ordered Si0.3Ge0.7 [R3m, rhombohedral], biaxially strained by -1% in the (0001) plane; HSE; volume: 21.7 Å³ per atom
LuTaO4 [C2/m]; r2SCAN+D3(BJ)-ATM; formation energy: -3.47 eV per atom
Mg2Pd2Sn [Immm], on the lattice of Mg2Pd2Ga; PET-OMat-S (machine-learned potential) (remark: without LO-TO splitting); highest zone-center phonon frequency: 290 cm⁻¹
SrCoSi6 [P4/mmm]; HSE; formation energy: -0.07 eV per atom
ordered W0.5Mo0.5Pt [P4/mmm, tetragonal]; PET-OMAD-S (machine-learned potential); bulk modulus: 294 GPa
Sr2GeO4 [I4/mmm], +0.5% biaxial strain in the (001) plane; r²SCAN; lowest optical phonon at the zone centre (negative if imaginary): 129.9 cm⁻¹; mean lattice thermal conductivity at 300 K: 9.351 W/(m K); lattice thermal conductivity across the c axis at 300 K: 9.766 W/(m K); lattice thermal conductivity along the c axis at 300 K: 8.521 W/(m K); mean lattice thermal conductivity at 300 K with a single isotope of each element: 9.402 W/(m K)
MgY5 [P-6m2, hexagonal], at the lattice parameters of Ca5Mg; MS1; density of states within about 0.2 eV of the Fermi level: 2.037 states/eV per atom
Au2Nb [I4/mmm, tetragonal]; BLYP; volume: 19.0 Å³ per atom [lab value: Au2Nb (P6/mmm): volume = 16.89 Å³/atom (diffraction)]